Calculations on the (110) surface of LaMg3 (Fm-3m) with r2SCAN+rVV10 yield a surface energy of 1.0 J/m2.
Calculations on a (100) slab of AcRhAlSi2 (I4mm, tetragonal) with DFT-r2SCAN yield a surface energy of 1.2 J/m2.
Calculations on CdAlCl4 (P-1, triclinic) with DFT-r2SCAN yield a volume of 29 Å³/atom.
With DFT-r2SCAN, we obtain for cubic Laves phase MgCu2 a volume of 14 Å³/atom. Measurements on it find a volume of 14.42 Å³/atom (diffraction).
Calculations on a (10-10) slab of RbPd5 (P6/mmm, hexagonal) with DFT-PBE yield a work function of 3.0 eV.
With learned potential, on a structure that it relaxed and DFT didn't, we obtain for a (110) slab of half-Heusler NiZnSb an adsorption energy of C by a learned potential, which relaxed the structure of 3.26 eV, an adsorption energy of CH3 by a learned potential, which relaxed the structure of 0.74 eV and an adsorption energy of C less that of CH3 by a learned potential, which relaxed the structure of 2.53 eV.
Calculations on a (211) slab of CsCl-type LaZn (Pm-3m, cubic) with DFT-PBE yield a surface energy of 0.9 J/m2.
With r2SCAN+rVV10, we obtain for Ca2LaSiN (P4/mmm, tetragonal) a volume of 23 Å³/atom.
With DFT-r2SCAN, we obtain for a (212) slab of IrPtSi (Pnma, orthorhombic) a work function of 5.1 eV.
With DFT-r2SCAN, we obtain for double perovskite Ba2MgWO6 (Fm-3m, cubic) a shear modulus of 82 GPa and a Young's modulus of 205 GPa.
With PBE-D3, we obtain for the SiHCl3 system under study a lattice energy of 43.9 kJ/mol and a density of 1.80 g/cm³.
With r2SCAN+rVV10, we obtain for LiSr4N2I3 (R-3m, rhombohedral) a calculated band gap of 2.3 eV.
Calculations on KLaTe2 (R-3m, rhombohedral) with r2SCAN+rVV10 yield a formation energy of -1.7 eV/atom.
Calculations on TlPb2O2Br (P21/m) with HSE06+D3 yield a magnetic moment of 0.0 μB/atom.
Calculations on GaOCl (Pca21) with DFT-HSE06 yield a calculated band gap of 4.3 eV.
Calculations on the (331) surface of Ba2Pt (Fm-3m) with r2SCAN+rVV10 yield a work function of 2.4 eV.